Simulation summary

EAM (force field) gives γ-iron a volume of 11.9 Å³/atom. Experiment gives it a volume of 11.58 Å³/atom (diffraction).